First-principles data

NiFe2O4 (nickel ferrite) (space group I212121, no. 24)
functional: r²SCAN+U
energy of formation: -1.58 eV per atom
experiment: NiFe2O4 (trevorite, Fd-3m): formation enthalpy -1070.5 kJ/mol, or -1.585 eV/atom (298 K)

CaIn (space group Pm-3m, no. 221), (321)-oriented surface
functional: DFT (r2SCAN)
remark: perhaps lowered by a distortion
surface energy: 0.73 J/m²

CoP (cobalt monophosphide) (space group P63/mmc, no. 194)
functional: r²SCAN+rVV10
volume: 11.7 Å³ per atom
experiment: CoP (Pnma): volume 11.66 Å³/atom (diffraction)

Lu2RuO6 (space group P212121, no. 19)
functional: DFT (r2SCAN)
volume: 12.2 Å³ per atom

Y3InN4 (space group Cmmm, no. 65)
functional: DFT (r2SCAN)
shear modulus: 106 GPa
Young's modulus: 264 GPa

Al2C (space group P21/c)
functional: DFT (r2SCAN)
density: 2.85 g/cm³
energy above competing phases: 47 meV/atom
cohesive energy: 5.06 eV/atom
states at Fermi level: 0.09 per eV per atom

Li2B3ON3 (space group Pmm2, no. 25)
functional: hybrid DFT (HSE06)
calculated least direct gap: 2.50 eV

HgGeSe (space group P21/m, no. 11), (100)-oriented surface
functional: r²SCAN+rVV10
work function: 4.32 eV

MnTe (space group F-43m), type: rock salt
functional: the RPA on a second structure type (on r²SCAN's orbitals)
relative energy of the rock-salt form by the RPA: 5 meV per atom
absolute RPA energy difference from the rock-salt form: 5 meV per atom

Ba3WInP4 (space group P21/m, no. 11)
functional: DFT (r2SCAN)
volume: 28.5 Å³ per atom

CrSiO3 (space group Fmmm, no. 69)
functional: r²SCAN+U
bulk modulus: 94 GPa

Zn3V2O8 (zinc orthovanadate) (space group Cmce, no. 64)
functional: DFT (r2SCAN)
calculated band gap: 3.06 eV
experiment: band gap 2.96 eV (powder, UV-vis absorption edge with integrating sphere)

YCo2NiZn2 (space group Cmmm, no. 65), (111)-oriented surface
functional: DFT (r2SCAN)
surface energy: 1.74 J/m²

Y4MnCoSi4 (space group P21/m, no. 11)
functional: DFT (r2SCAN)
gain of a spin spiral over the lowest collinear order: 0.0 meV per magnetic atom
twist of the spin spiral: 0 ° per nm
angle from collinear of the spiral's nearest spins that turn: 0.00 °

CaMgCu2As2 (space group P21/m, no. 11)
functional: hybrid DFT (HSE06)
calculated least direct gap: 0.76 eV

CoScZrO5 (space group P21/c, no. 14)
functional: r²SCAN+U
volume: 10.7 Å³ per atom

Ni10Co7Fe6Si7O40 (space group P1)
functional: DFT (r2SCAN)
volume: 9.8 Å³ per atom

Sr2La2O5 (space group P21/m, no. 11)
functional: DFT (r2SCAN)
volume: 17.2 Å³ per atom

Cu5FeSc2Ga4O13 (space group P-6m2, no. 187)
functional: r²SCAN+U
largest atomic moment: 3.63 μB
magnetisation: 0.00 T
lead of parallel spins over the best other order: -380 meV per magnetic atom

Zr3WN6 (space group Ia-3), (110) surface
functional: DFT (r2SCAN)
surface energy: 1.46 J/m²

BiS2 (bismuth disulfide) (space group C2/m, no. 12)
functional: r²SCAN+rVV10
volume: 24.0 Å³ per atom

YCoSi2 (space group P21/m, no. 11)
functional: DFT (r2SCAN)
density: 5.25 g/cm³
energy above competing phases: -8 meV/atom
cohesive energy: 5.30 eV/atom
states at Fermi level: 0.37 per eV per atom

BaFe2As2 (Ba122) (space group I4/mmm, no. 139), double counting: fixed, bands: r2scan, kelvin: 600
functional: r²SCAN+DMFT at 600 K with a fixed double counting, paramagnetic
paramagnet's gap by DMFT: 0.0 eV
paramagnet's largest lasting local moment along one axis by DMFT: 1.28 μB
largest instantaneous local moment along one axis by DMFT: 2.21 μB
experiment: BaFe2As2 (phase not stated): band gap 0 eV (a metal, no gap)

WSe4 (space group C2/m, no. 12), treated as non-magnetic
functional: r²SCAN+rVV10
energy of formation: -0.28 eV per atom